With DFT (PBE), we obtain for a 2D sheet of TaSe2 (tantalum diselenide) (uniaxial strain of +2% in the sheet plane, transverse to the shortest primitive vector, no Poisson relaxation) a lowest zone-center optical phonon frequency (negative if imaginary) of 128.1 1/cm. Experiment gives Si3N4 (amorphous) a band gap of 5.0 eV (298 K). With DFT (PBE), we obtain for willemite-II silicon nitride a calculated bandgap of 4.11 eV. In experiments on HfSiO4 (I41/amd), the volume is 10.73 Å³/atom (diffraction). Calculations on HfSiO4 (hafnium orthosilicate) (I41md, No. 109) with DFT (PBEsol) yield a V/N of 10.1 Å³ per atom. Calculations on gamma-triphosphorus pentanitride with DFT (PBEsol) yield an electron effective mass m* of 0.82 m_e. Calculations on scrutinyite-type stannic oxide (-2.25% axial strain in the [100] direction) with DFT (PBEsol) yield an E_strain of 2.528 meV per atom and a stress along the uniaxial loading direction (positive for tension) of -2.902 GPa. Calculations on Sn4SSe5Te2 (P3m1, No. 156) ((0001) biaxial strain, ε = +1%) with PBE+D3 yield a N(E) within ~0.4 eV of EF of 0.277 states/eV per atom and an average in-plane stress (σxx + σyy)/2 (tensile > 0) of 0.807 GPa. Calculations on InGa3Te4 (P3m1, No. 156) with PET-MAD-S 1.6+D3(BJ) (machine-learned potential) yield a lowest zone-center optical phonon frequency (negative if imaginary) of 12.18 1/cm. Calculations on GaB2N3 (P3m1, No. 156) with DFT (r2SCAN) yield an a-axis lattice constant of 2.767 Å, a unit cell dimension c of 13.88 Å, a crystallographic density Dx of 4.812 g/cm3 and a mean NN distance of 1.620 Å. With MACE-MPA-0 (machine-learned potential), we obtain for CrC (P-6m2) (on the lattice of WC) a stiffness matrix element C44 of 28.48 GPa, a Poisson's ratio (Hill) of 0.262, a longitudinal wave speed cL in a polycrystal of 6.048 km/s, a vt (polycrystal) of 3.437 km/s and a Debye temperature from elastic constants of 523.9 K. Calculations on CdZnF4 (Cmmm) (-3% uniaxial strain along [100], other dimensions held) with DFT (PBEsol) yield a static relative permittivity of 9.4. With DFT (PBEsol), we obtain for CuPt-ordered In2SbAs ((0001) biaxial strain, ε = -2.4%) (remark: doubtful) a N(E) within ~0.2 eV of EF of 0.036 states/eV per atom. Calculations on Na2HfWO6 (C2, No. 5) with PET-OMat-S (machine-learned potential) yield a V/N of 14.2 Å³ per atom. Calculations on TbYAl4 (P6/mmm, No. 191) with DFT (PBE) yield a N(E) within ~0.2 eV of EF of 1.760 states/eV per atom, a spin polarization around the Fermi energy of -75.88 % and a max. atomic spin moment ms of 5.966 μB. Measurements on Cs2NaBiF6 (Fm-3m) find a volume of 19.40 Å³/atom (diffraction). Calculations on Cs2NaBiF6 (Fm-3m) with DFT (LDA) yield a V/N of 17.8 Å³ per atom. With r2SCAN+rVV10, we obtain for Li2MnCl4 (Cmmm, No. 65) (lattice parameters set to Li2CoCl4 values) a max. atomic spin moment ms of 4.381 μB. With PET-OMAD-S (machine-learned potential), we obtain for Zr4C3N (Pm-3m) a V/N of 12.5 Å³ per atom. Calculations on In3AlO6 (R3, No. 146) ((0001) biaxial strain, ε = -0.8%) with DFT (PBE) yield a V/N of 11.9 Å³ per atom. Calculations on Cd4Pb2S3Se3 (P3m1, No. 156) with PBEsol0 yield a calculated bandgap of 2.58 eV. With SevenNet-l3i5 (machine-learned potential), we obtain for Zn3Al2S6 (R3, No. 146) a V/N of 21.3 Å³ per atom. With hybrid DFT (HSE06), we obtain for Al2SeS (P-6m2, No. 187) ((0001) biaxial strain, ε = -1.5%) a calculated bandgap of 1.94 eV. With PET-OMAD-S (machine-learned potential), we obtain for Nb2CN (Imm2, No. 44) a ΔE relative to the P4/nmm configuration of -2.724 meV per atom. Calculations on SnSiC2 (P3m1) (P3m1 order with 25% unlike pairs) with DFT (PBE) yield a formation energy per atom of 0.42 eV/atom. With PET-OMat-S (machine-learned potential), we obtain for YCoS3 (Pm-3m, No. 221) (remark: without LO-TO splitting) a highest phonon wavenumber at q = 0 (without LO–TO splitting) of 289 1/cm. With GW (G0W0 from PBE), we obtain for TaNbO5 (Pm, No. 6) ([100] axis strained by -2.25%, remaining dimensions unchanged) a calculated min. direct gap of 3.590 eV. Calculations on a 2D sheet of InSbSeTe2 (+3% in-plane biaxial strain) with PET-MAD-S 1.6+D3(BJ) (machine-learned potential) yield an E_strain of 14.68 meV per atom and an average in-plane stress (tensile positive) of 2.427 N/m. Calculations on Li4Cu4PAs3 (Amm2) with DFT (PBE) yield a N(E) within ~0.4 eV of EF of 0.330 states/eV per atom. Calculations on ReMoO6 (P4/mmm, No. 123) ((001) biaxial strain, ε = +1%) with DFT (PBE) yield a V/N of 14.0 Å³ per atom. Calculations on AuCu3Sn4 (C2/m, No. 12) (+1.5% shear deformation between [010] and [100]) with PET-OMAD-S (machine-learned potential) yield an E_strain of 0.504 meV per atom and a σ_shear of 0.548 GPa. With DFT (PBEsol), we obtain for ZnMn2Se4 (Fd-3m, No. 227) (ε_biax = -1.5% in the (001) plane, all other strains zero) a mean NN distance of 2.430 Å, a shortest Mn–neighbor distance in the first coordination shell of 2.491 Å and a distance from manganese to the furthest atom in its first coordination sphere of 2.504 Å. Calculations on Si3GeSn2 (Imm2, No. 44) ((001) biaxial strain, ε = +1.5%) with GFN1-xTB (tight binding) yield an E_strain of 2.944 meV per atom and an average in-plane stress (σxx + σyy)/2 (tensile > 0) of 1.220 GPa. With DFT (r2SCAN), we obtain for Na2CuNiF6 (P4mm, No. 99) a max. atomic spin moment ms of 1.760 μB. With MACE-MPA-0 (machine-learned potential), we obtain for α-Zr (P63/mmc) (+3% biaxial strain in the (10-10) plane) (remark: without LO-TO splitting) a highest phonon wavenumber at q = 0 (without LO–TO splitting) of 85 1/cm.